compound	symmetry	system	theory	remark	result	measured
Zn₇PtSr₂	P4̄m2	neutral xenon interstitial (Xeᵢ), simulation box of 30 atoms	r²SCAN	-	density of states within about 0.4 eV of the Fermi level 0.418 states/eV per atom	-
Sc₄Y₂AsS₅	P1	-	PET-MAD-S 1.6 (machine-learned potential)	-	energy of formation -2.10 eV per atom	-
V	Pm-3n	(001) surface, 11.2 Å film	r²SCAN+D3(BJ)-ATM	-	density of states within about 0.2 eV of the Fermi level 1.344 states/eV per atom	-
YI3	R-3	-	HSE06+D3	-	volume 44.8 Å³ per atom	volume 42.23 Å³/atom (293 K, diffraction)
NiRuMo₂	I4/mmm	-	r²SCAN	-	volume 13.7 Å³ per atom	-
GaHf₄C₂Se	P6̄m2	neutral hafnium vacancy defect (VHf) (site 1 of 2), simulation box of 32 atoms	r²SCAN	-	density of states within about 0.4 eV of the Fermi level 0.276 states/eV per atom	-
Sn5Ge7	P3	P substituting for Ge (next to 1 Ge and 3 Sn), 1 in 21	LDA	-	density of states within about 0.4 eV of the Fermi level 0.177 states/eV per atom	-
Pt₃CoFe₂	P2/m	-	EAM (force field)	-	lowest optical phonon at the zone centre (negative if imaginary) 59.09 cm⁻¹	-
Al₃RhMg₂	R3̄m	substitutional cobalt on the rhodium site (CoRh), substituted fraction x = 1/4	optB86b-vdW	-	density of states within about 0.4 eV of the Fermi level 0.382 states/eV per atom	-
cubic Laves phase Os₂Th	-	substitutional yttrium on the thorium site (YTh), doped with 12.5% yttrium	r²SCAN	-	density of states within about 0.4 eV of the Fermi level 0.877 states/eV per atom	-
SrRh4P3	P4/mmm	neutral Sr vacancy, 32-atom cell	vdW-DF2	-	density of states within about 0.4 eV of the Fermi level 0.397 states/eV per atom	-
triclinic CuWO4	P-1	-	r²SCAN	not the ground state	volume 11.1 Å³ per atom	volume 11.10 Å³/atom (diffraction)